vdW-DF3-opt2 predicts that zinc blende gallium phosphide in F$\bar{4}$3m has a bulk modulus of 79 GPa. Experiment gives it a bulk modulus of 91.43 GPa.
HSEsol gives alpha-lithium iridate an isotropic shear modulus of 55.8 GPa, an isotropic Young's modulus of 143 GPa, an isotropic Poisson's ratio of 0.283, an elastic constant C11 of 162 GPa, an elastic constant C12 of 84.4 GPa and an elastic constant C13 of 62.6 GPa.
HSE06+D3 predicts that D022 VAl3 in I4/mmm has a net moment of 0.00 μB/atom.
DFT-LDA gives rock salt calcium telluride in Fm$\bar{3}$m a calculated least direct gap of 2.40 eV.
r2SCAN meta-GGA gives double perovskite Ca$_2$AlTaO$_6$ an electronic permittivity of 4.00.
GGA-PBEsol predicts that scheelite-type europium(II) tungstate has an energy of formation of -2.69 eV/atom.
revPBE+D3 predicts that calcium metagermanate perovskite in Pnma has an energy of formation of -2.29 eV/atom. In the lab, CaGeO3 (triclinic, P-1) shows a formation enthalpy of -1285.3 kJ/mol, or -2.6642 eV/atom (298 K).
GGA-PBE predicts that ytterbium(II) chloride (YbCl$_2$) in Pbca has an energy of formation of -2.27 eV/atom. As measured, it has a formation enthalpy of -772 kJ/mol (orthorhombic).
GGA-PBE gives NaBO2 in R-3c an energy of formation of -2.26 eV/atom. In the lab, it shows a formation enthalpy of -977 kJ/mol (298.15 K).
SCAN predicts that zinc-blende AlP in F-43m has an isotropic shear modulus of 52.3 GPa, an isotropic Young's modulus of 132 GPa, an isotropic Poisson's ratio of 0.259, an elastic constant C11 of 139 GPa, an elastic constant C12 of 67.5 GPa and an elastic constant C13 of 67.5 GPa.
B3LYP predicts that wurtzite InN in P63mc has a calculated band gap of 0.87 eV. Experimentally, it has a band gap of 0.7 eV (300 K, direct).
vdW-DF3-opt2 gives HgCr2S4 in Fd-3m (remark: the same as without the splitting, since it is a metal in vdW-DF3-opt2) a highest phonon at Γ with LO-TO splitting of 369 cm⁻¹.
r2SCANh predicts that rhombohedral cuprous ferrite has a volume of 11.3 Å³/atom. When it is measured, the volume is 11.41 Å³/atom (diffraction).
B3LYP predicts that Ba$_3$Sr$_2$Ti$_5$O$_{15}$ in C2/m (at the r2SCAN geometry) has a calculated band gap of 3.58 eV. Measurements on Ba0.6Sr0.4TiO3 (alloy, Pm-3m) find an optical gap of 3.1 eV (ceramic, UV-vis absorption).
vdW-DF3-opt2 predicts that Magnéli phase V$_5$O$_9$ has a spin moment of V of 1.20 μB.
MS2 gives palladium silicide (Pd$_2$Si) in P$\bar{6}$2m a net moment of 0.00 μB/atom.
DFT-LDA predicts that monoclinic tungsten trioxide in P2$_1$/c has a calculated band gap of 1.40 eV. Measurements on WO3 (P21/c) find a band gap of 2.7 eV (indirect).
r2SCAN+D4 predicts that LiGaO2 in Pna21 has an isotropic shear modulus of 50.7 GPa, an isotropic Young's modulus of 130 GPa, an isotropic Poisson's ratio of 0.279, an elastic constant C11 of 184 GPa, an elastic constant C12 of 75.7 GPa and an elastic constant C13 of 58.8 GPa.
BEEF-vdW predicts that BGO (bismuth germanate) has an isotropic shear modulus of 39.0 GPa, an isotropic Young's modulus of 90.9 GPa, an isotropic Poisson's ratio of 0.166, an elastic constant C11 of 99.4 GPa, an elastic constant C12 of 18.3 GPa and an elastic constant C13 of 18.3 GPa. When it is measured, the C11 is 115.8 GPa (single crystal, 298 K) and the C12 is 27 GPa (single crystal, 298 K).
revPBE+D3 gives Cu2CdSiS4 in Pmn21 a lattice constant a of 7.525 Å, a lattice constant b of 6.343 Å and a lattice constant c of 6.199 Å. Experimentally, it has a = 7.609, b = 6.481, c = 6.249 Å (single crystal, 296 K, single-crystal XRD, on the paper's own axes).
r2SCAN+D4 predicts that Sr2YbNbO6 in P21/c has a volume of 13.7 Å³/atom. Experimentally, it has a volume of 13.83 Å³/atom (295 K, diffraction).
GGA-PBEsol gives orthorhombic BaI2 in Pnma a volume of 40.4 Å³/atom. In experiments on BaI2 (Pnma), the volume is 42.18 Å³/atom (diffraction).
HSE06+D3 predicts that corundum-type Mg$_4$Ta$_2$O$_9$ in P$\bar{3}$c1 has a volume of 10.5 Å³/atom. Measurements on it find a volume of 10.82 Å³/atom (diffraction).
r2SCAN0 predicts that CsTmZnTe$_3$ in Cmcm (geometry from r2SCAN plus rVV10 nonlocal correlation) (remark: 4f levels left out) has a calculated least direct gap of 3.01 eV.